Within r2SCAN+D3(BJ)-ATM, ZrTi3B2 in P-1 (+1.5% biaxial strain in the (100) plane, other dimensions held) is found to have a density of states within about 0.4 eV of the Fermi energy of 0.710 states/eV per atom, an energy relative to the unstrained structure of 7.102 meV atom⁻¹ and an average of the two in-plane principal stresses (tension taken as positive) of 5.252 GPa.
Within PET-OMAD-S (machine-learned potential), Au2Cu3 in Fdd2 is found to have a lowest optical phonon frequency at Γ (imaginary shown as negative) of 23.62 cm^-1.
Si4AsN3O2 in P1 (P1 order with 54% unlike pairs) was studied in G0W0+BSE, where its n(589 nm) with excitonic effects equals 2.124.
Within DFT-PBEsol, Ti3Ni2In3 in P-62m (on the lattice of Ti3Rh2In3) is found to have a magnetic moment per atom of 0.1 μ_B/atom.
Ag2CuNTe4 in P-421m was studied in MACE-MPA-0 (machine-learned potential) (remark: doubtful: it relaxed to a cell whose proportions differ from the given one's by over 8%), where its highest Gamma-point phonon wavenumber of the calculated cell equals 385.9 cm^-1 and its ΔE relative to the I-4 configuration equals -10.09 meV atom⁻¹.
In the lab, Au3Cu (Pm-3m) shows a volume of 15.58 Å³/atom (diffraction). Within DFT-r2SCAN, Au3Cu in P63/mmc is found to have a V/N of 16 Å^3/atom.
ZrSc2Ti3Sn3 in Amm2 was studied in DFT-r2SCAN, where its V/N equals 21 Å^3/atom.
Within DFT-PBEsol, Au2CuSn in Fm-3m (at 2 GPa) (remark: without LO-TO splitting) is found to have an ω_max(Γ) of 135 cm^-1.
Within DFT-r2SCAN, LaMnAl4 in Pmma is found to have a V/N of 19 Å^3/atom.
Within HSE06+D3, CTe2 in Pbcn (+2.4% biaxial strain in the (001) plane) is found to have a V/N of 40 Å^3/atom.
Within DFT-r2SCAN, MgCd7O8 in Cm is found to have an average distance from the Cd site to its 4 nearest neighbors of 2.205 angstrom.
Within DFT-r2SCAN, Mg8Pt4Pd2ZnAu in P2/m is found to have a V/N of 16 Å^3/atom.